DFT results

In4GaAl3As8 (P-4m2) by BLYP => cell volume per atom 27.9 Å³/atom
SnTaNbO6 (Cm) by r2SCAN => cell volume per atom 14.9 Å³/atom
Mg2Bi2AsP (C2) by SCAN+rVV10 (remark: doubtful: the cell and its end members may not have kept one structure) => E_mix (ref. Mg2AsP3 and Mg2Bi3As, both C2) 46.87 meV per atom
HfTi2V6Mn3 (Immm), -3.6% (001) biaxial strain, out-of-plane dimension fixed by PET-OMat-S (machine-learned potential) => energy relative to the unstrained structure 48.10 meV per atom, mean biaxial stress (tension positive) -16.82 GPa
SnSi4O9 (C2) by HISS => computed band gap 4.87 eV
Ti2W3 (R-3m), +3% (0001) biaxial strain, out-of-plane dimension fixed by PBEsol => computed band gap 0.00 eV
Al2B4N3P3 (C222) by PET-OMAD-S (machine-learned potential) => cell volume per atom 10.1 Å³/atom
VF4 (P21/c) by MN15 => computed band gap 5.66 eV
Hf4PtCu (P4/mmm) by HSE06 => computed band gap 0.00 eV
NbAs2 (C2/m) by r2SCAN (remark: without LO-TO splitting) => highest Γ-point phonon frequency 289 cm-1 [experiment: highest zone-centre phonon 300 cm⁻¹ (monoclinic, single crystal, 10 K, polarized Raman scattering)]
HgGaBr (P3m1) by rev-vdW-DF2 => E_f -0.46 eV atom⁻¹
K3AuC4N4 (R3c) by r2SCAN => computed band gap 4.74 eV